Simulation summary

* KScSn$_{2}$O$_{6}$ in P4/mmm, pressure: 4 GPa: MACE-MPA-0+D3(BJ) (machine-learned potential) volume per atom 12.6 A^3/atom
* Li$_{3}$Ag in Fm$\bar{3}$m, (001) biaxial strain, ε = +2.4%: BLYP volume per atom 17.1 A^3/atom
* TiNb2CN2 in P-3m1: MACE-MPA-0 (machine-learned potential) volume per atom 10.6 A^3/atom
* EuLaNiGa$_{7}$ in P4mm: PBE+U volume per atom 20.0 A^3/atom
* calcium dioxide (CaO$_{2}$) in I4/mmm: PET-MAD-S 1.6+D3(BJ) (machine-learned potential) volume per atom 11.9 A^3/atom
* Hg$_{2}$BiCl in R3m: PBE volume per atom 38.4 A^3/atom
* argentic oxide (AgO) in P4$_{2}$/mmc, (001) biaxial strain, ε = +1.5%: LDA volume per atom 14.0 A^3/atom; vs observed: unstrained AgO (C2/c): volume = 13.31 Å³/atom (diffraction)
* Hf2InC MAX phase in P63/mmc: optB88-vdW volume per atom 17.6 A^3/atom
* Na2MnZnAs2 in P-4m2: SevenNet-0 (machine-learned potential) volume per atom 20.9 A^3/atom
* Au$_{3}$Ag$_{2}$Sn in C2/m, (001) biaxial strain, ε = -1.5%: PBEsol volume per atom 17.6 A^3/atom
* SnSi5C6 in Pm, +0.75% biaxial strain in the (001) plane: PBEsol volume per atom 11.3 A^3/atom
* Cr3FeO6 in R3, -2% biaxial strain in the (0001) plane: rigid-ion Morse (force field) volume per atom 9.5 A^3/atom